Sc₂InAl₃Cu₃O₁₂ (Cm) was studied in SevenNet-0 (machine-learned potential), where its formation energy per atom equals -2.21 eV/atom. Within PBE, MoNbN2 (P4/mmm) is found to have a V/N of 10.6 Å³ per atom. Tl₃AsSe₃ (R3m) was studied in PBE, where its calculated smallest valence-to-conduction band gap at the same k-point equals 0.362 eV. As measured, it has a band gap of 1.3 eV. Within PET-OMat-S (machine-learned potential), Ga2Al2P3As (Amm2) is found to have a V/N of 21.5 Å³ per atom. Zr₂Ta₃N₅ (R-3m) (under an applied pressure of 20 GPa) was studied in MACE-MPA-0 (machine-learned potential), where its V/N equals 10.8 Å³ per atom. Ga₃AlO₆ (Cm) ((100) plane strained biaxially by -0.5%) was studied in PBE (remark: doubtful), where its direction-averaged hole mass m_h (harmonic mean) equals 3.464 m0. Ga2AlAs3 (Imm2) was studied in PBEsol, where its calculated smallest valence-to-conduction band gap at the same k-point equals 0.925 eV. W3MoO12 (Cm) (-2.4% uniaxial strain along [100]) was studied in r2SCAN, where its distance from molybdenum to the furthest atom in its first coordination sphere equals 1.789 Å and its mean transverse normal strain equals 0.905 %. Within HSE06@PBE, SnGeSb₄Te₈ (P2/m) (remark: doubtful: the step to a band edge, which was taken from another method's bands, may not hold here) is found to have a calculated band-gap energy of 0.42 eV. CrSBr (Pmmn) (under an applied pressure of 4 GPa) was studied in HSEsol, where its net magnetic moment μ equals 1.00 μ_B/atom. Measurements on CrSBr (orthorhombic layered van der Waals, Pmmn) at ambient pressure find a saturation moment per atom of 0.9167 μB (single crystal, in a saturating field, magnetization). Within PET-OMat-S (machine-learned potential), Al₂Cu (P-3m1) ((0001) plane strained biaxially by -2%) is found to have a wavenumber of the lowest-lying optical phonon at the Brillouin zone centre (negative if imaginary) of 73.10 1/cm. Within PBEsol, BaSnZr₂O₆ (Amm2) is found to have a calculated band-gap energy of 3.08 eV. cubic BaTiO₃ (+1% axial strain in the [110] direction) was studied in PBEsol, where its V/N equals 12.6 Å³ per atom. In experiments on unstrained BaTiO3 (Pm-3m), the volume is 12.89 Å³/atom (diffraction). TaNbO₄ (Cmmm) was studied in MACE-MPA-0 (machine-learned potential), where its V/N equals 12.1 Å³ per atom. ZnHgI₄ (P-4m2) ((001) plane strained biaxially by +1.2%) was studied in PBE+D3(BJ), where its V/N equals 38.1 Å³ per atom. SiSe₂ (P-3m1) was studied in LDA, where its ΔE relative to Ibam equals -0.410 meV per atom.